Computed values

At the DFT-PBE level, the (111) surface of L12 ZnPt3 (Pm-3m) (6.8 Å film) shows an electronic DOS in a window of about ±0.2 eV centered on the Fermi energy of 0.990 states/eV per atom.
At the DFT-PBEsol level, Cs3GaCl6 (Fm-3m) shows a formation energy per atom of -1.72 eV per atom.
At the r²SCAN+D3(BJ) level, a two-dimensional crystal of ordered TiNCl0.75Br0.25 (Fmm2) (1L) (remark: doubtful) shows an electron affinity of 5.89 eV.
According to PBEsol+D3, Li4NF (I41/a) has a wavenumber of the lowest-lying optical phonon at the Brillouin zone centre (negative if imaginary) of 122.5 1/cm.
According to PBE+D3(BJ), ordered In0.5Ga0.5Se0.5Te0.5 (Cm) has a length of lattice vector a of 17.34 angstrom, a b of 4.039 angstrom, a c-axis length of 7.051 angstrom, a mass per unit volume of 5.346 g/cc, an average nearest-neighbour interatomic distance of 2.596 angstrom and a conventional unit-cell parameter β of 100.3 °.
At the DFT-PBEsol level, the neutral O self-interstitial (O_{i}) in wurtzite MgO (48 atoms/cell) shows a largest atomic shift in the host crystal of 0.750 angstrom.
At the PET-OMAD-S (machine-learned potential) level, EuGe2-type CaSi2 shows a volume per atom of 20.7 Å3/atom. Experimentally, it has a volume of 22.25 Å³/atom (diffraction).
At the r²SCAN+D3(BJ) level, substitutional Re on the Mo site (Re_{Mo}) in 2H-MoSe2 (substitution level 1/8) (remark: doubtful) shows a total spin moment m_s of the cell of 0.127 μB and a largest local magnetic moment (spin contribution) of 0.064 μB.
At the DFT-PBEsol level, the (110) surface of Ni2AuSn (Fm-3m) (6.5 Å film) shows an electronic DOS in a window of about ±0.2 eV centered on the Fermi energy of 0.622 states/eV per atom.
According to DFT (r2SCAN), a neutral Nb-on-Lu antisite (Nb_{Lu}) (site 2 of 2) in ordered LuTa0.5Nb0.5O4 (P2) (24 atoms/cell) has a total spin moment m_s of the cell of 2 μB and a largest local magnetic moment (spin contribution) of 1.371 μB.
At the DFT-PBEsol level, the (010) surface plane of ordered GaAs0.5P0.5 (Cm) (11.7 Å thick film) shows an average nearest-neighbour interatomic distance of 2.356 angstrom, a geometric slab thickness excluding atomic radii of 10.35 angstrom and a min. internuclear distance of 2.296 angstrom.
According to HSE06@PBE, the (100) surface plane of Al6P3Sb2As (C2) (12.3 Å thick film) has an electron affinity of 4.09 eV.
At the DFT (r2SCAN) level, the (10-10) surface of Zr3Ru3VSi2 (P-62m) (11.5 Å film) shows a calculated E_g of 0.00 eV.
According to DFT-PBEsol, Ti2NbVO8 (C222) (remark: doubtful: it includes the strain energy of another functional's geometry) has a formation energy per atom of -2.84 eV per atom.
According to DFT-PBEsol, SnGeSi14 (R3) has a calculated E_g of 0.00 eV.
At the r²SCAN+rVV10 level, neutral O in an interstitial position (O_{i}) in PdNi2 (P-3m1) (27 atoms/cell) shows an electronic DOS in a window of about ±0.4 eV centered on the Fermi energy of 0.943 states/eV per atom, a spin polarisation in the vicinity of the Fermi level of -64.45 %, a total spin moment m_s of the cell of 17.86 μB and a largest local magnetic moment (spin contribution) of 0.954 μB.
At the DFT-PBEsol level, substitutional As on the Si site (As_{Si}) (site 3 of 4) in ordered Sn0.4Ge0.2Si0.4 (Imm2) (25% As doping) shows an electronic DOS in a window of about ±0.4 eV centered on the Fermi energy of 0.188 states/eV per atom.
According to PBEsol+U, the (010) surface plane of ordered Hf0.5Ti0.5O2 (P21/m) (5.8 Å thick film) (remark: doubtful: it includes the strain energy of another functional's geometry) has a surface energy of 0.49 J/m2.
At the AM05 level, a neutral Ta-on-Si antisite (Ta_{Si}) (site 1 of 3) in TaSi3C4 (P3m1) (32 atoms per supercell, pure elements as reference) (remark: doubtful: it includes the strain energy of another functional's geometry) shows a defect formation energy of 1.97 eV.
At the DFT (LDA) level, InLiO (Cmmm) (under -0.8% of biaxial strain in the (110) plane (on the ordered crystal's own axes)) shows a length of lattice vector a of 4.112 angstrom, a b of 4.195 angstrom and a c-axis length of 4.388 angstrom.
According to SevenNet-l3i5 (machine-learned potential), neutral H in an interstitial position (H_{i}) in ordered GeS0.5Te0.5 (Cm) (36 atoms per supercell, pure elements as reference) has a defect formation energy of 0.47 eV.
According to MACE-MPA-0 (machine-learned potential), Ni2Al5 (R-3m) has a Voigt–Reuss–Hill shear modulus of 36.97 GPa, a polycrystalline Young's modulus (Hill) of 98.52 GPa, an elastic stiffness constant C11 of 125.4 GPa, an elastic stiffness constant C12 of 75.97 GPa, an elastic stiffness constant C13 of 70.42 GPa and an elastic stiffness constant C33 of 219.1 GPa.
At the SevenNet-0 (machine-learned potential) level, W2MoSi6 (C222) shows a formation energy per atom of -0.43 eV per atom.
At the revPBE level, IrCoGeSi (P21) (remark: doubtful) shows an electronic DOS in a window of about ±0.2 eV centered on the Fermi energy of 0.258 states/eV per atom.
According to PW91, the (100) surface plane of CaFeCoAs2 (I-4m2) (5.8 Å thick film) (remark: doubtful: the cell's symmetry or starting geometry may have kept it from a lower structure) has a work function Φ of 3.98 eV.
At the r²SCAN+D3(BJ) level, Bi2IBr (C2/m) shows a formation energy per atom of -0.59 eV per atom.
According to DFT-PBEsol, the (111) surface of Li2O (Fm-3m) (10.5 Å film) has an electron affinity of 0.91 eV.
At the DFT-PBE level, the (100) surface plane of AuCd-type MoPt (11.3 Å thick film) shows a surface energy of 2.27 J/m2.
According to PBE+rVV10L, a neutral Mo-on-W antisite (Mo_{W}) (site 1 of 2) in NbW2MoS8 (P3m1) (36 atoms per supercell, pure elements as reference) (remark: doubtful: it includes the strain energy of another functional's geometry) has a defect formation energy of -0.24 eV.
According to PBE+D3(BJ), a two-dimensional crystal of As2Se3 (P21/c) (1L) has a cleavage energy of 0.43 J/m2.
According to DFT-PBE, a film with its surfaces parallel to the (100) planes of TiGa3 (thickness ~8 Å, Al replacing the outermost Ga atoms) has a work function Φ of 4.11 eV.
At the PET-MAD-S 1.6 (machine-learned potential) level, the (100) surface of Co2NiSi6 (I4/mmm) (3.8 Å film) shows a surface energy of 1.74 J/m2.